First-principles data

BEEF-vdW run on Ru2Pt3 (space group R-3m), +0.8% biaxial strain in the (0001) plane finished: mean density of states in a window of roughly ±0.2 eV centred on EF = 1.169 states/eV per atom, E_strain = 3.074 meV atom⁻¹, direction-averaged in-plane stress σip (positive for tension) = 3.922 GPa
HSE06 run on orthorhombic Sc3Ir3Co3Al2In (space group Imm2) finished: mean density of states in a window of roughly ±0.4 eV centred on EF = 0.173 states/eV per atom, ΔE_mix vs. F-43m ScIrCoAl and F-43m ScIrCoIn = 5.854 meV atom⁻¹
rigid-ion Morse (force field) run on trigonal barium zinc oxide (space group P3_121), -3.6% uniaxial strain along [0001] finished: mean atomic volume = 16.8 Å³ per atom [experimental value: unstrained BaZnO2 (P3121): volume 17.00 Å³/atom (diffraction)]
GGA-PBEsol run on tetragonal SrZn2SnSi (space group I4mm) finished: formation energy = -0.32 eV atom⁻¹